DFT results

GGA-PBEsol predicts that CuLaS2 (space group P3m1, No. 156) (at 1 GPa) has an atomic volume of 21 Å3/atom. Experiment gives CuLaS2 (P21/c) at ambient pressure a volume of 20.70 Å³/atom (diffraction).
HSE predicts that ZnRb4Sb2 (space group R-3m, No. 166) (on the lattice of K4ZnSb2) has a calculated smallest valence-to-conduction band gap at the same k-point of 1.670 eV.
r²SCAN+SOC gives orthorhombic lanthanum tantalate (+1.5% biaxial strain in the (100) plane) a strain energy of 4.173 meV per atom and an average of the two in-plane principal stresses (tension taken as positive) of 3.195 GPa.
PET-OMAD-S (machine-learned potential) predicts that Ga3BAsSb2P (space group Pm, No. 6) has a K_0 of 67 GPa.
optB88-vdW+U gives Co4SbAs3S4 (space group P1, No. 1) a calculated band-gap energy of 0.8 eV.
MACE-MPA-0 (machine-learned potential) gives Sc4As3Se (space group Cmmm, No. 65) (remark: without LO-TO splitting) a top zone-centre optical mode of 249 1/cm.
AM05 gives MnZr3O (space group Pm-3m, No. 221) a N(E) within ~0.2 eV of E_F of 0.848 states/eV per atom, a spin polarisation near the Fermi level of -15.09 % and a largest atomic spin magnetic moment of 3.205 Bohr magnetons.
optB86b-vdW gives RuCu (space group P4/nmm) a calculated band-gap energy of 0.0 eV.
HISS predicts that ZrYTe (space group P4/nmm, No. 129) has a N(E) within ~0.2 eV of E_F of 0.398 states/eV per atom.
GGA-PBEsol gives L12 Ni3Mn (+1.6% biaxial strain in the (001) plane, other dimensions held) (remark: without LO-TO splitting) a top zone-centre optical mode of 284 1/cm.
PET-OMat-S (machine-learned potential) predicts that chalcopyrite CuBS2 (-0.5% uniaxial strain along [110]) has an atomic volume of 14 Å3/atom.
HSE predicts that orthorhombic tridymite (silica) (space group C2221, No. 20) (+2% biaxial strain in the (100) plane) has a calculated smallest valence-to-conduction band gap at the same k-point of 7.245 eV, a strain energy of 3.562 meV per atom and an average of the two in-plane principal stresses (tension taken as positive) of 1.777 GPa. Experimentally, unstrained SiO2 (P42/mnm) has an optical gap of 8.75 eV (single crystal, 290 K, optical absorption threshold).
r²SCAN predicts that CuZnBa (space group P-6m2, No. 187) has an atomic volume of 26 Å3/atom.
revTPSS predicts that ZnRuBaGe2 (space group I-4m2, No. 119) has an atomic volume of 21 Å3/atom.
r²SCAN predicts that ordered Ga0.5Al0.5P (space group P-4m2, No. 115) (remark: without LO-TO splitting) has a top zone-centre optical mode of 461 1/cm.
MACE-MPA-0 (machine-learned potential) gives InRbO2 (space group R3m, No. 160) a lowest Γ-point phonon frequency excluding acoustic modes (imaginary reported as negative) of 65.94 1/cm.
HSE12s+SOC gives Ba2TlSbO6 (space group I4/m) a calculated band-gap energy of 1.9 eV.
GGA-PBEsol predicts that V2NAs (space group P63/mmc, No. 194) has a bulk resistivity at room temperature of 36 μΩ cm.
r²SCAN gives TiClI3 (space group P63mc, No. 186) (at 6 GPa) a calculated band-gap energy of 1.5 eV.
WC predicts that TaIrSi (space group F-43m) (-2.25% biaxial strain in the (001) plane) has a strain energy of 15.67 meV per atom and an average of the two in-plane principal stresses (tension taken as positive) of -6.324 GPa.
HSE06+D3(BJ) gives NbF2Cl2 (space group P2/c, No. 13) (at 4.5 GPa) a N(E) within ~0.2 eV of E_F of 0.363 states/eV per atom.
HSE predicts that CaAu2As2 (space group I4/mmm) has a calculated band-gap energy of 0.0 eV.
SCAN+rVV10 gives AlNaPoTe (space group Ima2, No. 46) a formation energy referenced to the I4/mcm phases of NaAlPo2 and NaAlTe2 of 3.785 meV per atom.
optB88-vdW gives InScYb2O (space group P4/mmm, No. 123) (remark: 4f levels left out) a calculated band-gap energy of 0.0 eV.
r²SCAN predicts that RbCsO6 (space group Cmmm) has an E_form of -0.6 eV/atom.
PET-OMAD-S (machine-learned potential) predicts that ZrY2As3 (space group I4/mmm, No. 139) has an E_form of -1.4 eV/atom.
r²SCAN predicts that PtRu3Y2 (space group R-3m, No. 166) has a stiffness matrix element C33 of 275.3 GPa, a stiffness matrix element C44 of 73.98 GPa, a polycrystalline Poisson's ratio ν (Hill average) of 0.344, a v_L (polycrystal) of 5.000 km/s, an isotropic aggregate V_S of 2.435 km/s and an elastic Debye temperature θ_D of 311.6 K.
rVV10 gives Ge2SSe2Te (space group P3m1) an E_form of -0.1 eV/atom.
r²SCAN gives NiCo3AgNb (space group R3m, No. 160) (remark: without LO-TO splitting) a top zone-centre optical mode of 376 1/cm.
PET-OMat-S (machine-learned potential) gives ZnV3 (space group P4/mmm, No. 123) an atomic volume of 14 Å3/atom.
r²SCAN predicts that Al4CdMgO8 (space group F-43m, No. 216) (remark: doubtful) has a mean phonon thermal conductivity κ_ph at a temperature of 300 K of 12.13 W/m-K and a direction-averaged lattice contribution to the thermal conductivity at 300 K with every element isotopically pure of 12.32 W/m-K.
r²SCAN+rVV10 predicts that Nb2PdSi2 (space group Immm) (+0.75% uniaxial strain along [100]) has a N(E) within ~0.2 eV of E_F of 0.301 states/eV per atom, a strain energy of 0.601 meV per atom and a uniaxial stress (+ tensile, − compressive) of 1.777 GPa.